DFT results

Formula  Space group  Case  Functional  Remark  Average volume per atom [A^3/atom]  expt.
ordered Cd0.5Zn0.5O  P-4m2, No. 115  -  DFT (PBE)  -  14.5  -
ordered NbAs0.75P0.25  C2, No. 5  (010) in-plane biaxial strain of -1.6%  DFT (PBEsol)  -  16.5  -
MnP-type nickel monosilicide  -  (001) in-plane biaxial strain of +1.6%  GFN1-xTB (tight binding)  doubtful: it relaxed to a cell whose proportions differ from the given one's by over 8%  14.1  unstrained NiSi (Pnma): volume = 12.15 Å³/atom (diffraction)
TiCrO4  Pmn2_1, No. 31  -  DFT (PBEsol)  -  10.7  -
barium metastannate (BaSnO3)  Imma, No. 74  -  rigid-ion Morse (force field)  doubtful  14.0  BaSnO3 (Pm-3m): volume = 13.87 Å³/atom (diffraction)
Ca4ZnO5  I4/mmm  -  DFT (r2SCAN)  -  13.1  -
KNa2AuO2  I4mm  -  DFT (r2SCAN)  -  18.2  KNa2AuO2 (Pnnm): volume = 18.71 Å³/atom (diffraction)
Fe3CoPdNi  Amm2, No. 38  -  EAM (force field)  -  12.1  -
H4CoO2BrCl  Cm, No. 8  ferromagnetic (001) planes stacked antiferromagnetically  DFT (PBE)  -  14.4  -
MgSc2Ga2  P4/mbm, No. 127  -  PET-OMat-S (machine-learned potential)  doubtful: it relaxed to a cell whose proportions differ from the given one's by over 8%  20.1  volume = 20.07 Å³/atom (293 K, diffraction)
Sc3InAl2N6  Cm, No. 8  -  DFT (PBEsol)  -  13.0  -
double perovskite Cs2AgInF6  Fm-3m, No. 225  [001] axis strained uniaxially by -3%  DFT (r2SCAN)  -  18.4  -